Calculated properties

orthorhombic PdSi by MACE-MPA-0 (machine-learned potential) → formation energy -0.55 eV/atom; vs experiment: formation enthalpy -54 kJ/mol
ordered CuIn0.5Ga0.5O2 (space group P-3m1) by DFT (PBEsol) → formation energy -1.22 eV/atom
Ir4SiGe3 (space group Cm), on the lattice of Co4SiGe3 by DFT (PBEsol) → mean distance to the nearest neighbour 2.321 Å, mean distance from the Ir site to its 10 nearest neighbours 2.462 Å
ordered Si0.5Ge0.5 (space group R-3m) by LAK → mean electron effective mass 0.28 m_e
ordered Sn0.5Si0.5O2 (space group P2_1) by AM05 → hole mass (harmonic mean over directions) 4.526 m_e
PbMgSeTe (space group P3m1), at 1.5 GPa by HSE06 hybrid DFT → calculated smallest direct gap 1.802 eV
ordered Zr0.5Ti2.5N2O3 (space group Cm) by PBEsol+U → hole mass (harmonic mean over directions) 0.958 m_e
D022 MoAl3 by PET-OMAD-S (machine-learned potential) → formation energy -0.26 eV/atom
Fe2AlB2 MAB phase, (100)-plane biaxial strain: -0.5% by SevenNet-l3i5 (machine-learned potential) → volume 9.2 Å³/atom; vs experiment: unstrained Fe2AlB2 (Cmmm): volume 9.28 Å³/atom (diffraction)
ScGaO3 (space group R3c) by DFT (PBEsol) → mean electron effective mass 0.48 m_e
cubic LaTiO3 (space group Pm-3m) by optB88-vdW → volume 12.3 Å³/atom; vs experiment: volume 12.05 Å³/atom (diffraction)
WGa4 (space group Immm) by DFT (PBEsol) (remark: doubtful: it includes the strain energy of another functional's geometry) → formation energy 0.23 eV/atom
CuO (space group P6_3/mmc) by DFT-LDA (remark: doubtful: it relaxed to a cell whose proportions differ from the given one's by over 8%) → density of states within about 0.4 eV of the Fermi level 0.948 states/eV per atom
ordered W0.5Mo0.5O3 (space group Amm2), shear strain of +3.6% between the [100] and [010] directions by DFT (PBEsol) → energy relative to the unstrained cell 3.494 meV/atom, shear stress 2.222 GPa
Cd2HgZn3S6 (space group P3m1) by DFT (PBEsol) → volume 22.0 Å³/atom
PdReS4 (space group P2/m), with the lattice vectors of PtReS4 by rev-vdW-DF2 → mean distance to the nearest neighbour 2.390 Å, mean distance from the Pd site to its 6 nearest neighbours 2.435 Å
NiCuIn4 (space group I422), with the lattice vectors of AgCuIn4 by WC (remark: doubtful: the k-mesh, or the interpolation on it, may be too coarse) → density of states within about 0.2 eV of the Fermi level 0.510 states/eV per atom
ordered Ga0.5Al0.5N (space group P3m1) by GW (G0W0@PBE) → calculated smallest direct gap 4.134 eV
SiO2 (space group Ima2), (001)-plane biaxial strain: -1.2% by PET-MAD-S 1.6+D3(BJ) (machine-learned potential) → volume 17.1 Å³/atom; vs experiment: unstrained SiO2 (P3221): volume 12.55 Å³/atom (diffraction)
ordered Ba0.5Ca0.5VO3 (space group P4/mmm), AFM, alternating (001) planes by DFT (PBE) → lattice constant a 3.889 Å, lattice constant c 7.760 Å, density 5.308 g/cm³, mean distance to the nearest neighbour 2.079 Å
OsIrSe4 (space group P2/m) by rVV10 → volume 21.2 Å³/atom
ordered SrHf0.5Zr0.5N2 (space group C2/m), [100] axis strained uniaxially by +1.5% by DFT (PBEsol) → volume 14.3 Å³/atom
ZrSiC2 (space group P3m1) by HSE06@PBE → calculated band gap 1.43 eV
21R-SiC, [1-100] axis strained uniaxially by -2% by DFT (PBEsol) → energy relative to the unstrained cell 6.121 meV/atom, uniaxial stress, positive in tension -9.429 GPa